Computed values

Measurements on Ga2AlN3 (alloy, P63mc) find a band gap of 4.09 eV (film, photoluminescence peak).
Q: What does B3LYP give for trigonal Ga$_2$AlN$_3$ in P3m1?
A: The theoretical lowest direct bandgap is 3.977 eV.

Q: What does PBE give for a two-dimensional crystal of GeBi$_2$Te$_4$ (+0.5% biaxial strain in its plane)?
A: The theoretical lowest direct bandgap is 0.641 eV.

Q: What does GFN1-xTB (tight binding) give for monoclinic GeSi$_2$ in C2/m (-3% biaxial strain in the (001) plane) (remark: doubtful: the gap is so narrow that the bands may be crossed or inverted)?
A: The theoretical lowest direct bandgap is 0.859 eV.

Q: What does PBE give for rhombohedral LaLuS$_2$Cl$_2$ in R3m (at 6 GPa)?
A: The theoretical lowest direct bandgap is 2.995 eV.